Simulation summary

At the PBE+U level, NaMn2InTe4 [I-42m] shows a volume of 36.4 Å³ per atom.

At the r2SCAN level, Cd1 Hg4 Te6 Zn1 [Cm] shows a volume of 34.2 Å³ per atom.

According to BLYP, Pb3HfNb2O9 [Cmmm] has a volume of 14.4 Å³ per atom.

According to vdW-DF-C09, Fe1 Sb2 Sc3 Y3 [Amm2] (-1% strain applied along the [010] axis) has a volume of 23.4 Å³ per atom.

At the SCAN level, Ge1 Si1 [Imm2] shows a volume of 21.3 Å³ per atom.

At the PET-OMAD-S (machine-learned potential) level, Bi1 Ga1 S3 [R3c] (at 0.5 GPa) shows a volume of 21.7 Å³ per atom.

At the LAK level, rutile ruthenium(IV) oxide (at 9 GPa) shows a volume of 10.5 Å³ per atom. Experiment gives RuO2 (P42/mnm) at ambient pressure a volume of 10.46 Å³/atom (diffraction).

At the PBEsol level, N3 P5 Sn3 Zr3 [P6̄] shows a volume of 23.1 Å³ per atom.

According to PBEsol, Al1 F1 Pb1 S2 [P4/mmm] has a volume of 17.2 Å³ per atom.

At the PET-OMat-S (machine-learned potential) level, IrNiSi4 [C2/m] shows a volume of 14.4 Å³ per atom.

At the PBEsol level, yttrium metaborate [Ibam] shows a volume of 9.7 Å³ per atom.

According to PET-OMat-S (machine-learned potential), Co1 Ge2 Ni2 Pt1 Si2 [Pm] (ε_biax = -0.5% in the (010) plane) has a volume of 13.6 Å³ per atom.

According to PBE, Cs2 F6 Mo1 Na1 [Fm3̄m] (ε_biax = +2.4% in the (111) plane) has a volume of 18.8 Å³ per atom.

According to EAM (force field), Fe9CoPtPd [Pm] (-0.8% uniaxial strain along [001]) has a volume of 11.7 Å³ per atom.

According to PBE, In3PAsSb [Pm] has a volume of 30.7 Å³ per atom.

According to PBEsol, Cd2 Mg1 Se4 Zn1 [Imm2] has a volume of 26.2 Å³ per atom.

At the PBE level, Ba2 O6 Pb1 Zr1 [Fm3̄m] (ε_biax = -1% in the (111) plane) shows a volume of 15.8 Å³ per atom.

At the PBE level, zinc blende aluminum phosphide [F4̄3m] shows a volume of 20.9 Å³ per atom.

At the PBEsol level, STO [P4mm] shows a volume of 11.9 Å³ per atom. In experiments on SrTiO3 (Pm-3m), the volume is 11.85 Å³/atom (diffraction).

According to PBE, Ni1 Ru1 Si2 Ti2 [P2₁/m] has a volume of 13.9 Å³ per atom.

According to SevenNet-0 (machine-learned potential), Co3 Cu3 Fe2 [P4mm] (ε_biax = +3.6% in the (001) plane) has a volume of 11.6 Å³ per atom.

At the PBEsol level, C1 Cd1 Ge1 O1 [P3m1] shows a volume of 15.0 Å³ per atom.

According to LDA, Ge2 Pb1 Si1 [P3m1] has a volume of 24.7 Å³ per atom.

At the PBE level, tantalum tetratelluride [P4/mcc] shows a volume of 30.5 Å³ per atom. As measured, TaTe4 (P4cc) has a volume of 28.89 Å³/atom (diffraction).

At the LDA level, SnGe3SSe3 [Pm] (+3.6% uniaxial strain along [010]) shows a volume of 22.0 Å³ per atom.

At the PBE level, F5 Li2 Nb1 O1 [P3₁] shows a volume of 11.3 Å³ per atom.

According to PBEsol, alpha-silicon nitride has a volume of 10.5 Å³ per atom. Measurements on Si3N4 (P31c) find a volume of 10.49 Å³/atom (diffraction).

At the PBE+U level, F6 La1 V1 [Cmme] shows a volume of 13.0 Å³ per atom.

At the PBEsol level, Ba1 N1 O2 Ta1 [P4/mmm] shows a volume of 13.6 Å³ per atom.

According to PBE+D3(BJ), In2 S1 Se1 [R3m] has a volume of 27.8 Å³ per atom.

At the PBE level, MgZn4S4Se [R3m] (+1.5% uniaxial strain along [0001]) shows a volume of 21.6 Å³ per atom.

According to bond-order (force field), Cd1 Te2 Zn1 [P3m1] (ε_biax = -0.5% in the (0001) plane) has a volume of 30.5 Å³ per atom.